DFT results

crystal  symmetry  system  theory  calculated bandgap energy [eV]  measured
La2PtPdAsP  Cm, No. 8  -  WC  0.00  -
(110)-oriented MnRhTe surface  F-43m, No. 216  thickness t = 4.3 Å  GGA-PBEsol  0.00  -
WMoGe4  -  (110)-oriented slab, around 9 angstroms thick, outermost molybdenum swapped out for tantalum  GGA-PBEsol  0.00  -
Sr2ScBiO6  P2_1/c, No. 14  -  SCAN+rVV10  2.71  -
CaZn2TeO6  R3  -  CAM-B3LYP  7.13  -
SrRh2SiGe  P4/nmm  (110) surface, 4.2 Å film  HSE  0.00  -
Hf3TaSiC  Aem2, No. 39  -  optB86b-vdW  0.00  -
(100)-oriented Y2Pd2In surface  P4/mbm, No. 127  thickness t = 15.3 Å  r²SCAN  0.00  -
KAg2VO4  I-42m  (100) surface, 14.5 Å film  HISS  3.37  -
MoW2Mn6Si3  C2/m, No. 12  -  GGA-PBEsol  0.00  -
In3Ga3S2Te4  Cm, No. 8  ultrathin sheet, 1 monolayer  GW (G0W0 from PBEsol)  2.49  -
Fe3Pt  -  (100) film, about 7 Å thick  HSE  0.00  -
LiO2Cl  P4_2/ncm, No. 138  -  PBEsol+D3(BJ)  2.81  -
Co2NiSi3  -  (11-20)-oriented slab, roughly 8 Å in thickness, a {110} face of the cubic parent, outermost cobalt substituted with palladium  HSE  0.00  -
(100)-oriented RbSr2BiO5 surface  Immm, No. 71  thickness t = 8.5 Å  HISS+SOC  3.55  -
BaSrV4Mo2O16  C2/m, No. 12  -  HSE  0.53  -
LaTlI  P-3m1, No. 164  -  GW (G0W0 from PBEsol)  0.23  -
(11-20)-oriented V4AlC2P surface  P-6m2, No. 187  thickness t = 7.4 Å  LDA  0.00  -
V3Se2S2  Cm, No. 8  -  LDA  0.00  -
SrZrSe3  Pnma  (010) surface, 7.9 Å film  HISS  2.48  -
CaScPt2Al  I-4m2  (100) surface, 6.2 Å film  HSE  0.00  -
Rb2SrZn2SeS3  Cm, No. 8  -  GGA-PBEsol  2.08  -
zircon-type LuVO4  I4_1/amd, No. 141  -  SCAN+rVV10  3.27  band gap = 3.79 eV (normal-incidence reflectance maximum)
(001)-oriented Cs4CaF5 surface  I4/m, No. 87  thickness t = 4.5 Å  r²SCAN  0.00  -